Simulation summary

PBE run on InLiO (P4/mmm), +1.5% biaxial strain in the (001) plane finished: V/N = 14.2 Å^3/atom
LDA run on beta-Br8Nb3, under biaxial strain of -1% in the (0001) plane finished: V/N = 23.9 Å^3/atom; vs experimental value: unstrained Br8Nb3 (R-3m): volume 25.64 Å³/atom (diffraction)
GFN1-xTB (tight binding) run on ordered Ga0.75Al0.25N (P3m1), uniaxial strain ε = -1% along [0001] finished: V/N = 12.7 Å^3/atom
GFN1-xTB (tight binding) run on wurtzite GaP, under biaxial strain of -0.8% in the (10-10) plane finished: V/N = 22.3 Å^3/atom; vs experimental value: unstrained GaP (F-43m): volume 20.24 Å³/atom (diffraction)
LAK run on Ga4NSb3 (P-43m) finished: V/N = 25.0 Å^3/atom
LAK run on B2 GaIr finished: V/N = 14.3 Å^3/atom; vs experimental value: volume 13.55 Å³/atom (diffraction)
PBEsol run on Ni8GeSi7 (Pm), -2% biaxial strain in the (100) plane finished: V/N = 11.7 Å^3/atom
PET-OMat-S (machine-learned potential) run on ordered Sn0.75Si0.25O2 (Pmmm), under biaxial strain of -1% in the (010) plane finished: V/N = 11.3 Å^3/atom